Calculated properties

1. Ge7Pb [P3m1], at 2 GPa: PET-OMAD-S (machine-learned potential) V/N 24 Å3/atom
2. delta′-NTi2, -2% biaxial strain in the (001) plane: GFN1-xTB (tight binding) V/N 12 Å3/atom [experiment: unstrained NTi2 (I41/amd): volume = 12.58 Å³/atom (diffraction)]
3. cubic Br6K2Pt: PET-OMat-S (machine-learned potential) V/N 33 Å3/atom [experiment: volume = 30.80 Å³/atom (diffraction)]
4. CN4Nb4Ta [Amm2], at 12 GPa: PBE V/N 11 Å3/atom
5. SSeW [P-6m2], at 1.5 GPa: r²SCAN+rVV10+SOC V/N 19 Å3/atom
6. Ag2Cd [I4/mmm], +0.75% biaxial strain in the (001) plane: PBEsol V/N 18 Å3/atom
7. ReSiTa [Ima2], +1% biaxial strain in the (100) plane: PET-MAD-S 1.6 (machine-learned potential) V/N 15 Å3/atom
8. GeO4Si [P-421m]: PBEsol V/N 9 Å3/atom
9. BiLi2NbO6 [R3], +2% uniaxial strain along [0001]: LDA V/N 11 Å3/atom
10. N4Sn3 [I-43d]: PW91 V/N 15 Å3/atom
11. Al2SeTe [R3m]: PBE+D3(BJ) V/N 27 Å3/atom
12. Cr2MoNbP4 [Pm], at 6 GPa: PET-OMat-S (machine-learned potential) V/N 14 Å3/atom
13. AsCd2Cl [P3m1]: PBE V/N 31 Å3/atom
14. O3PbRu [Pm-3m], at 2.5 GPa: PBE V/N 12 Å3/atom
15. K5NaS3 [P-62m]: vdW-DF2 V/N 33 Å3/atom
16. CdPd [Pm-3m]: LDA V/N 16 Å3/atom [experiment: CdPd (P4/mmm): volume = 16.64 Å³/atom (diffraction)]
17. kesterite Cu2Se4SiZn: LDA V/N 20 Å3/atom
18. Cd3S4Zn [P-43m], +1% biaxial strain in the (001) plane: PBE+D3 V/N 24 Å3/atom
19. beta-Ga2O3 [C2/m]: GFN1-xTB (tight binding) V/N 11 Å3/atom [experiment: volume = 10.44 Å³/atom (273 K, diffraction)]
20. C2HfTi [P-6m2]: PBEsol V/N 11 Å3/atom
21. Cd2SeTe [P-4m2]: PBE V/N 33 Å3/atom
22. Al2Cu7Ga2 [P-6m2]: PET-MAD-S 1.6 (machine-learned potential) V/N 13 Å3/atom
23. In6N2As3Sb [P3m1], -2% uniaxial strain along [11-20]: PET-OMat-S (machine-learned potential) V/N 26 Å3/atom
24. Cu7InO4 [C2/m]: PBE V/N 15 Å3/atom
25. AuIn3P4 [Pmmm]: RPBE V/N 23 Å3/atom
26. D03 Fe3Ga, spins ferromagnetic: revPBE V/N 12 Å3/atom [experiment: Fe3Ga (Pm-3m): volume = 12.45 Å³/atom (diffraction)]
27. CoNiSi4 [R-3m]: PET-OMat-S (machine-learned potential) V/N 13 Å3/atom
28. Cs2I6PbSn [P4/mmm]: PBE V/N 51 Å3/atom
29. AlGaN3Y [P3m1]: r2SCAN V/N 11 Å3/atom
30. PbSi4C5 [P3m1]: PET-OMat-S (machine-learned potential) V/N 12 Å3/atom
31. BInN2 [P-62m]: LDA V/N 12 Å3/atom
32. Al2GaN3 [P-3m1], +2.4% biaxial strain in the (10-10) plane: PET-OMAD-S (machine-learned potential) V/N 9 Å3/atom